Simulation summary

Ag6Cu5Al (Amm2), neutral Cu vacancy (next to 4 Ag, 2 Al and 6 Cu), 36-atom cell; r2SCAN; mean outward NN displacement Δr around the defect: 0.015 angstrom; maximum host-atom displacement: 0.208 angstrom
NaC(010) surface (Immm), d_slab = 8.1 Å; HLE17; electron affinity (EA): 2.13 eV
TiHf5Zr3 (P-62m); r2SCAN; V/N: 21.8 A^3/atom
La5Ir2Zn5(100) surface (C2/m), d_slab = 17.2 Å; HSE06; DOS within ~0.2 eV of EF: 0.700 states/eV per atom
anti-ThCr2Si2-type La2BiO2, Hf replacing Bi, substitution level 1/5; PBEsol; DOS within ~0.4 eV of EF: 0.271 states/eV per atom
Th3P4-type La3Se4, Ba replacing La, substitution level 1/12; r2SCAN+SOC; DOS within ~0.4 eV of EF: 0.682 states/eV per atom
CuSn2Sb3 (Cc), Pb replacing Sn (site 2 of 2), substitution level 1/12; LDA (remark: doubtful: it includes the strain energy of another functional's geometry); substitutional energy: 0.36 eV
KAsF6(001) surface (C2/m), d_slab = 12.6 Å; HISS; ionization potential: 12.30 eV
TaNb2C3 (C2/m), Si replacing C (site 1 of 2), substitution level 1/18; r2SCAN; DOS within ~0.4 eV of EF: 0.334 states/eV per atom
Ti6In2N, film with its surfaces parallel to the (111) planes, around 10 Å in thickness, indices relative to the ordered structure's axes, outermost In exchanged for Fe; PBEsol; average nearest-neighbor distance ⟨dNN⟩: 2.163 angstrom; thickness between the outermost atoms: 7.015 angstrom; shortest interatomic distance between a substituted site and the remainder of the film: 2.342 angstrom
V3Ni2 (I4/mmm), (110) surface, 7.0 Å film; rMS-RPBEl; workfunction: 4.13 eV
La3CoAl3Sn2 (P-62m); r2SCAN; unit cell dimension a: 7.499 angstrom; cell length c: 4.503 angstrom; crystal density: 6.013 g/cc; average nearest-neighbor distance ⟨dNN⟩: 2.853 angstrom; shortest interatomic distance d_min: 2.738 angstrom
BaGaSbF(100) surface (P4/nmm), d_slab = 9.6 Å; optB88-vdW; electron affinity (EA): 3.35 eV
Ga2TeSe (P3m1); r2SCAN+D3(BJ); reciprocal of the direction-averaged inverse hole effective mass: 0.281 mₑ
τ-MnAl (P4/mmm); HSE06; DOS within ~0.4 eV of EF: 0.364 states/eV per atom; spin polarization near the Fermi level: -44.99 %; largest local spin magnetic moment μ_spin: 3.906 μB [experiment: MnAl (τ, P4/mmm): ordered moment 1.94 μB (for Mn)]
Cd3HgSe2Te2 (Amm2), neutral Se-on-Hg antisite, 32-atom cell, from the pure elements; r2SCAN; E_form: 1.66 eV
CaScSn6 (P4/mmm), Nb substituting for Sc, 1 in 4; PBEsol; DOS within ~0.4 eV of EF: 0.522 states/eV per atom
YAg8(110) surface (I4/mmm), d_slab = 6.2 Å; PET-MAD-S 1.6 (machine-learned potential); surface energy per unit area: 0.96 J m-2
CrP2, (100) film, about 7 Å thick; r2SCAN; DOS within ~0.2 eV of EF: 0.510 states/eV per atom
Ag4SnBi (F-43m), neutral interstitial H, calculated in a cell of 24 atoms; mBEEF; DOS within ~0.4 eV of EF: 0.311 states/eV per atom
SrNi4O8 (R-3m), Be substituting for O (site 1 of 2), 1 in 16; HSE06 (remark: doubtful: the cell isn't fully relaxed); DOS within ~0.4 eV of EF: 0.071 states/eV per atom; spin polarization near the Fermi level: -2.39 %; net μ_spin per cell: 6.995 μB; largest local spin magnetic moment μ_spin: 1.732 μB
Hf2GaC (R-3m), neutral Hf vacancy, calculated in a cell of 28 atoms; HSE06; DOS within ~0.4 eV of EF: 0.325 states/eV per atom
theta-Al2O3 (C2/m), Ge replacing O (site 2 of 3), substitution level 1/36; r2SCAN; unit cell dimension a: 12.08 angstrom; lattice parameter b: 2.931 angstrom; cell length c: 5.689 angstrom; average bond length at the dopant site (4 nearest neighbors): 2.372 angstrom; ΔV/V (per-atom volumes): 3.942 %
Cd2Hg2ZnTe5 (I-4m2); HSE06; V/N: 34.0 A^3/atom
In2S3 (Pbam); rVV10; computed Eg: 0.84 eV [experiment: In2S3 (beta, tetragonal, I41/amd): band gap 2.0 eV (single crystal, optical absorption)]
BaPtGe3 (I4mm), Cu replacing Pt, substitution level 1/5; r2SCAN+rVV10; DOS within ~0.4 eV of EF: 0.315 states/eV per atom
HfZrS2Te2 (P2/m), two-dimensional structure, N = 3 layers; r2SCAN+D3(BJ); cleavage energy Ecl: 0.36 J m-2
Sc5PtIn4 (P4/mmm); PET-OMat-S (machine-learned potential); lowest zone-center optical phonon frequency (negative if imaginary): 42.15 1/cm
Yb2PdPt5 (I4/mmm); PET-OMat-S (machine-learned potential); bulk modulus B0: 167 GPa
La2PdPtSi2 (Pc); r2SCAN; computed Eg: 0.00 eV
Rh3PtTe8 (C2/m), neutral interstitial B, calculated in a cell of 36 atoms; rev-vdW-DF2; DOS within ~0.4 eV of EF: 0.411 states/eV per atom
PtAl2, film with its surfaces parallel to the (311) planes, approx. thickness 7 Å, In instead of the outermost Al; r2SCAN; workfunction: 4.39 eV